Calculated properties

At the DFT-PBE level, La2Cu9Mn3As7 (Pm) shows a largest on-site spin moment of 3.850 μ_B. As measured, MnPd (Pm-3m) has a volume of 15.63 Å³/atom (diffraction). At the DFT-PBEsol level, B2 MnPd (remark: not the ground state) shows a V/N of 14.5 Å^3/atom. According to vdW-DF-C09, InSi2VO8 (I-4m2) has a directionally averaged hole effective mass (harmonic mean) of 2.070 mₑ. According to MACE-MPA-0 (machine-learned potential), HfNiGe2Si2 (F222) has a formation energy per atom of -0.14 eV atom⁻¹.